{"formula": "InSbSTe2", "sg": "Imm2", "xc": "MACE-MPA-0 (machine-learned potential)", "volume [Å³ per atom]": 29.5}
{"formula": "Ca2HfTiO6", "sg": "I4/m", "case": "+1.6% uniaxial strain along [100]", "xc": "SevenNet-0 (machine-learned potential)", "energy relative to the unstrained cell [meV/atom]": 1.827, "uniaxial stress, positive in tension [GPa]": 2.985}
{"formula": "L12 Cu3Au", "sg": "Pm-3m", "xc": "rev-vdW-DF2", "Poisson's ratio (Hill average)": 0.354, "longitudinal speed of sound in a polycrystal [km/s]": 4.215, "transverse speed of sound in a polycrystal [km/s]": 2.006, "elastic Debye temperature [K]": 284.0, "experiment": "Debye temperature 284 K"}
{"formula": "Cd2Zn3Se3Te2", "sg": "R3m", "case": "at 1 GPa", "xc": "MACE-MPA-0 (machine-learned potential)", "volume [Å³ per atom]": 28.2}
{"formula": "Zn4Ru2Lu3", "sg": "C2/m", "xc": "r²SCAN", "elastic Debye temperature [K]": 233.2}
{"formula": "Co3MoSi5", "sg": "P3m1", "xc": "PET-OMat-S (machine-learned potential)", "volume [Å³ per atom]": 13.3}
{"formula": "GaFePdHf", "sg": "F-43m", "xc": "HSE", "remark": "not the ground state", "volume [Å³ per atom]": 15.5}
{"formula": "Cs3KPd2H4", "sg": "Amm2", "xc": "GGA-PBEsol", "mean electron mass [electron masses]": 0.37}
{"formula": "Fe4MoTa", "sg": "P-3m1", "case": "biaxially strained by -1.2% in the (0001) plane", "xc": "GGA-PBEsol", "remark": "doubtful", "density of states within about 0.4 eV of the Fermi level [states/eV per atom]": 1.255, "spin polarisation near the Fermi level [%]": 6.00, "largest spin moment on one atom [μB]": 1.008, "energy relative to the unstrained cell [meV/atom]": 6.026, "mean in-plane stress, positive in tension [GPa]": -6.743}
{"formula": "C2H6Zn", "sg": "P21/c", "xc": "DD-r2SCANH", "calculated smallest direct gap [eV]": 7.511}
{"formula": "Ag3La3Si2Ge", "sg": "P-62m", "xc": "PET-OMat-S (machine-learned potential)", "volume [Å³ per atom]": 23.3}
{"formula": "ZrIr3Ge2Si2", "sg": "Pm", "xc": "MACE-MPA-0 (machine-learned potential)", "bulk modulus [GPa]": 135}
{"formula": "SnSb3", "sg": "R-3m", "xc": "WC", "density of states within about 0.2 eV of the Fermi level [states/eV per atom]": 0.318}
{"formula": "Pd6Si", "sg": "P4/mmm", "case": "under 2 GPa pressure", "xc": "HSE", "calculated band gap [eV]": 0.00}
{"formula": "WMo3O12", "sg": "Cm", "case": "biaxially strained by +2% in the (001) plane", "xc": "rev-vdW-DF2", "volume [Å³ per atom]": 12.9}
{"formula": "Ca2Au2AsSb", "sg": "P3m1", "case": "+3% biaxial strain in the (0001) plane, other dimensions held", "xc": "SCAN", "density of states within about 0.2 eV of the Fermi level [states/eV per atom]": 0.085}
{"formula": "C3H4I2O2", "sg": "P21/c", "case": "at 0.5 GPa", "xc": "MS-B86bl", "calculated smallest direct gap [eV]": 3.155}
{"formula": "Ni6Sc4SiGe", "sg": "P-3m1", "case": "under uniaxial strain of -0.8% in the [11-20] direction", "xc": "r²SCAN", "calculated band gap [eV]": 0.00}
{"formula": "Cd5Mg2STe6", "sg": "Cm", "xc": "GGA-PBEsol", "energy of formation [eV per atom]": -0.54}
{"formula": "CdI2-type silicon disulfide", "case": "under +6.75% shear between [0001] and [1-100]", "xc": "rev-vdW-DF2", "energy relative to the unstrained cell [meV/atom]": 2.307, "shear stress [GPa]": 0.505}
{"formula": "beta-niobium subcarbide", "case": "under 3 GPa pressure", "xc": "OFR2", "density of states within about 0.2 eV of the Fermi level [states/eV per atom]": 0.428}
{"formula": "Nb2Na2Se3Te", "sg": "P3m1", "xc": "GGA-PBEsol", "remark": "doubtful", "static permittivity": 14.9}
{"formula": "1T-palladium disulfide", "sg": "P-3m1", "xc": "rev-vdW-DF2", "elastic constant C13 [GPa]": 38.61, "elastic constant C33 [GPa]": 59.33, "elastic constant C44 [GPa]": 34.59, "Poisson's ratio (Hill average)": 0.259}
{"formula": "AlCu2Ti", "sg": "P63/mmc", "case": "biaxially strained by -1.5% in the (0001) plane", "xc": "r2SCAN-L", "volume [Å³ per atom]": 13.7, "experiment": "unstrained AlCu2Ti (Fm-3m): volume 13.66 Å³/atom (diffraction)"}
{"formula": "Ta3CrAl2C2", "sg": "P3m1", "xc": "GGA-PBEsol", "lowest optical phonon at the zone centre (negative if imaginary) [cm⁻¹]": 69.62}
{"formula": "Zn3MgSe4", "sg": "P-43m", "xc": "HISS", "calculated band gap [eV]": 3.09}
{"formula": "MnIr2Al4", "sg": "R-3m", "xc": "SevenNet-0 (machine-learned potential)", "volume [Å³ per atom]": 15.2}
{"formula": "Pt2CuAl", "sg": "P2/m", "xc": "GGA-PBEsol", "energy of formation [eV per atom]": -0.50}
{"formula": "Mg6YLu", "sg": "P4/mmm", "xc": "PET-OMAD-S (machine-learned potential)", "lowest optical phonon at the zone centre (negative if imaginary) [cm⁻¹]": 37.96}
{"formula": "orthorhombic AgCNS", "xc": "GGA-PBEsol", "calculated band gap [eV]": 2.17, "experiment": "AgCNS (C2/c): band gap 3.4 eV (powder, nanostructure, diffuse reflectance)"}
{"formula": "RhHf3", "sg": "Cmcm", "xc": "HSE", "calculated band gap [eV]": 0.00}
{"formula": "TaSi2", "sg": "Pnma", "xc": "LAK", "density of states within about 0.4 eV of the Fermi level [states/eV per atom]": 0.342}